- IrNb2O8Ru (Cmmm), -3% [010] uniaxial strain: PBE magnetic moment 0.06 Bohr magnetons per atom
- Cr2MoO9 (P4/mmm): LDA magnetic moment 0.05 Bohr magnetons per atom
- AgCoCu2 (C2/m), +3% equibiaxial strain in (001), other strain components zero: PBE magnetic moment 0.42 Bohr magnetons per atom
- Mo3CoB3 (Cmcm): PBE magnetic moment 0.00 Bohr magnetons per atom
- rutile MoO2 (P42/mnm): LDA magnetic moment 0.50 Bohr magnetons per atom
- rhombohedral Cl3Cr, -2.25% [11-20] uniaxial strain: vdW-DF-C09 magnetic moment 0.75 Bohr magnetons per atom; vs measured: unstrained Cl3Cr (rhombohedral low-temperature phase, R-3): saturation moment per atom = 0.75 μB (in a saturating field, 2 K, magnetization)
- Fe2IP (P-6m2): PBE magnetic moment 0.91 Bohr magnetons per atom
- FeO4Rh, ultrathin sheet, with the lattice vectors of FeCoO4: PBE magnetic moment 0.47 Bohr magnetons per atom
- FeMn2Pd3 (Cmmm), shear strain of +5.4% between the [100] and [001] directions: PBEsol magnetic moment 1.94 Bohr magnetons per atom
- ilmenite TiFeO3 (R-3): revTPSS magnetic moment 0.80 Bohr magnetons per atom
- SbFeO3 (R3c): PBEsol magnetic moment 0.00 Bohr magnetons per atom
- AsMnRu (P-62m): LAK magnetic moment 1.37 Bohr magnetons per atom; vs measured: net moment = 1.32 μB/atom (from the saturation magnetisation)
- AlO4V2 (Fd-3m), Fd-3m input geometry: PBEsol magnetic moment 0.15 Bohr magnetons per atom
- FeMnPd3Pt3 (P2/m): revTPSS magnetic moment 1.10 Bohr magnetons per atom
- CrMnSe2 (P-3m1), at 5 GPa: PBE (remark: not the ground state) magnetic moment 1.79 Bohr magnetons per atom
- Cu4GaVO8 (I-4m2): LDA magnetic moment 0.14 Bohr magnetons per atom